Simulation summary

## Pb3ZrTiRuO9 in Amm2, +1.2% biaxial strain in the (100) plane
HSE06 results
density of electronic states g(E) within roughly 0.4 eV on either side of the Fermi level: 0.056 states/eV per atom
spin polarisation in the vicinity of the Fermi level: -99.98 %
maximum local spin moment: 1.245 μB
E_strained − E_unstrained: 2.566 meV per atom
average in-plane stress (σxx + σyy)/2 (tensile > 0): 2.504 GPa

## MgPb5Se6 in R32, no. 155
PBEsol results
median photon energy hν for optical transitions: 3.137 eV

## C22H10Cl4N2 in P-1, no. 2, at a pressure of 2 GPa
SOGGA results
remark: doubtful
mh* (harmonic average over directions): 1.683 m₀

## Pt5Zn3 in Cmmm, no. 65, uniaxially strained by +1% along [001]
MACE-MPA-0 (machine-learned potential) results
E_strained − E_unstrained: 0.607 meV per atom
uniaxial stress (tension positive): 1.325 GPa

## AgBiSb2Te4 in Pmmm, no. 47
HSE06 results
theoretical band gap: 0.00 eV

## GeZn3 in Immm, no. 71
r2SCAN results
density of electronic states g(E) within roughly 0.4 eV on either side of the Fermi level: 0.279 states/eV per atom

## stibnite antimony sulfide
rev-vdW-DF2 results
a-axis lattice constant: 11.34 Å
cell length b: 3.869 Å
unit-cell parameter c: 11.04 Å
ρ: 4.661 g/cm3
average nearest-neighbour interatomic distance: 2.554 Å
experiment: a = 11.311, b = 3.839, c = 11.223 Å (diffraction, on the paper's own axes), density = 4.64 g/cm³ (black, 298 K)

## AgPt7 in Fm-3m, no. 225
EAM (force field) results
bulk modulus B0: 273 GPa